Calculated properties

formula & symmetry & case & theory & remark & result & expt. \\
\hline
IrSrPb2O6 & Fm-3m & external pressure of 3 GPa & LDA & - & volume 14.2 Å³/atom & - \\
TaMoN2 & P-6m2 & - & GGA-PBEsol & - & density 12.33 g/cm³; mean distance to the nearest neighbour 2.189 Å; lattice constant a 2.888 Å; lattice constant c 5.686 Å; mean distance from the Mo site to its 6 nearest neighbours 2.187 Å & - \\
Tl2ZnZrS4 & C2/m & +1% biaxial strain in the (001) plane & PET-MAD-S 1.6 (machine-learned potential) & - & energy relative to the unstrained cell 0.807 meV/atom; mean in-plane stress, positive in tension 0.506 GPa & - \\
bunsenite (NiO) & - & biaxially strained by +1.6% in the (110) plane & LDA & not the ground state & density of states within about 0.2 eV of the Fermi level 1.015 states/eV per atom; mean Fermi velocity 3.927 10⁵ m/s; largest spin moment on one atom 0.000 μB & unstrained NiO (Fm-3m): ordered moment 2.2 μB (for Ni, 300 K, magnetic X-ray scattering) \\
CdB2ZrO6 & R-3 & - & GGA-PBE & - & energy of formation -2.49 eV/atom & - \\
Al4YBN6 & P3m1 & - & HSE06@PBE & - & theoretical band gap 3.84 eV & - \\
BiMnNa & P4/nmm & biaxially strained by -1.5% in the (110) plane & LDA & - & theoretical band gap 0.29 eV & - \\
rutile TiO2 & P42/mnm & +2.4% uniaxial strain along [001] & GFN1-xTB (tight binding) & - & volume 9.3 Å³/atom & unstrained TiO2 (P42/mnm): volume 10.39 Å³/atom (diffraction) \\